With r2SCAN meta-GGA, we obtain for the (100) facet of pretulite (ScPO4) a surface energy of 0.75 J/m².
With G0W0@HSE06 with spin-orbit coupling, we obtain for HgAs2 (P-3m1) an inversion energy by G0W0 (negative if inverted) of 1.83 eV and a margin of the class by G0W0 of 1.83 eV.
Calculations on Rb3Mg2H7 (I4/mmm) with HSE06 hybrid DFT yield a theoretical band gap of 4.25 eV.
With r2SCAN+rVV10, we obtain for Zn2InPN4 (Pmn21) a formation energy of -0.51 eV per atom.
Calculations on InGaSeS2 (Cmc21) with HSE06 hybrid DFT yield a theoretical band gap of 2.38 eV.
Calculations on MnRu3Si8 (C2/m) (j: 1.1, double counting: fixed, kelvin: 600) with r2SCAN+DMFT at 600 K with J = 1.1 eV and a fixed double counting, paramagnetic yield a paramagnet's gap by DMFT of 0.0 eV, a paramagnet's largest lasting local moment along one axis by DMFT of 1.38 μB and a largest instantaneous local moment along one axis by DMFT of 2.18 μB.
Calculations on LiBeBO3 (P-1) with diffusion Monte Carlo on cohesion (with LDA's fixed nodes, against r2SCAN) yield a correction by diffusion Monte Carlo to the cohesive energy of -0.06 eV per atom.
Calculations on CaAl2O4 (P21/c) with derived from r2SCAN and from diffusion Monte Carlo on cohesion (with LDA's fixed nodes) yield a cohesive energy per volume by diffusion Monte Carlo of 0.498 eV/Å³.
With r2SCAN meta-GGA, we obtain for GeV4Te4S4 (F-43m) a volume of 24.0 Å³ per atom.
With r2SCAN meta-GGA, we obtain for D019 Co3Pt(10-11) surface a surface energy of 2.36 J/m².
Calculations on Li2CaI4 (P4122) with diffusion Monte Carlo on cohesion (with LDA's fixed nodes) yield a cohesive energy by diffusion Monte Carlo of 3.115 eV per atom.
Calculations on BaGaF5 (P212121) with HSE06 hybrid DFT yield a theoretical band gap of 8.54 eV.
Calculations on BaI2 (Fm-3m) with r2SCAN meta-GGA yield a volume of 48.0 Å³ per atom. In experiments on BaI2 (Pnma), the volume is 42.18 Å³/atom (diffraction).
With r2SCAN+rVV10, we obtain for YAlSe3 (Pm) a density of 4.22 g/cm³, an energy above competing phases of 25 meV/atom and a cohesive energy of 4.81 eV/atom.
With r2SCAN+U, we obtain for SrCu3Sn4O12 (Im-3) a bulk modulus of 199 GPa.
With r2SCAN meta-GGA, we obtain for Li4Ni5O10 (P-1) a largest atomic moment of 1.61 μB, a magnetisation of 0.00 T and a lead of parallel spins over the best other order of -5 meV per magnetic atom.